crystal; symmetry; system; expt.; theory; remark; calculated smallest direct gap [eV]
S3 Sb2; No. 166; -; S3 Sb2 (Pnma): smallest direct gap 1.72 eV (single crystal, direct, optical absorption); HSE06@PBE; -; 0.555
epsilon-FeSi; -; +1% biaxial strain parallel to (111); unstrained FeSi (cubic FeSi (B20), P213): smallest direct gap 0.07 eV (single crystal, 7 K, spectroscopic ellipsometry); r2SCAN meta-GGA; -; 0.328
Al1 B1 P2; No. 160; -; -; HSEsol; -; 2.305
Ge1 Pb1 S1 Se1; No. 6; +1.2% biaxial strain parallel to (001); -; PBE0; -; 1.922
hexagonal Na3Sb; P63/mmc; +0.75% biaxial strain in the (0001) plane; Na3Sb (hexagonal, P63/mmc): band gap 1.1 eV (n-type photocathode); DFT (PBEsol); -; 0.419
chalcopyrite CdSiAs2; No. 122; -; band gap 1.55 eV (chalcopyrite, 298 K, direct); PBE+D2; -; 0.370
ordered PbHf0.5Ti0.5O3; No. 225; (001) biaxial strain, ε∥ = +2.25%, ε⊥ = 0; -; GW (G0W0 from PBE); -; 2.556
N2 O1 Sb1 Ta1; No. 69; -; -; SCAN; -; 0.410
ferroelectric orthorhombic HfO2; -; -; HfO2 (monoclinic, P21/c): smallest direct gap 5.61 eV (powder, 300 K, diffuse reflectance); HSEsol; -; 6.266
ordered LiCl0.5Br0.5; No. 166; applied [1-100]–[0001] shear of +2.25%; -; HSE06@PBE; -; 6.099
Ge1 O7 Si1 Y2; No. 8; -1.5% [001] uniaxial strain; -; DFT-LDA; -; 4.309
Al2 N1 P1; No. 31; -; -; PBE+D3(BJ); -; 0.299
N2 Sc1 Y1; No. 187; at 5 GPa; -; WC; -; 0.728
As1 I1 Zn2; No. 160; -1% biaxial strain parallel to (0001); -; DFT (PBEsol); -; 0.303
3C-SiC; F-43m; at 6 GPa; SiC (cubic, F-43m) at ambient pressure: smallest direct gap 6.0 eV (300 K); B3PW91; -; 6.228
Hf1 O4 Si1; No. 65; applied [010]–[100] shear of +4.5%; -; HSE06@PBE; -; 3.812
Ba2YTaO6; Fm-3m; -2% uniaxial strain along [110]; unstrained Ba2YTaO6 (Fm-3m): band gap 4.6 eV (powder, diffuse reflectance); HSE06@PBE; -; 5.052
Ge1 Si2; No. 12; -1.5% [100] uniaxial strain; -; HSE06@PBE; -; 0.897
half-Heusler ScPdSb; -; -; -; r2SCAN meta-GGA; -; 1.256
O2 Sn1 Zn1; No. 156; -; -; DFT (PBE); doubtful: the gap is so narrow that the bands may be crossed or inverted; 0.771
ordered Hf0.75Zr0.25Se2; No. 38; -1.5% biaxial strain parallel to (001); -; AM05; doubtful: the gap is so narrow that the bands may be crossed or inverted; 0.108
Mg1 O3 Zn2; No. 44; -1.2% [001] uniaxial strain; Mg1 O3 Zn2 (alloy, P63mc): band gap 3.99 eV (film, optical transmission); revTPSS; -; 1.430
ordered Ga0.5Al0.5N; No. 156; +0.75% biaxial strain parallel to (11-20); -; DFT-LDA; -; 3.036
Ga1 Nb1 O6 Pb2; No. 123; +0.5% biaxial strain parallel to (100); -; HSE06@PBE; -; 2.762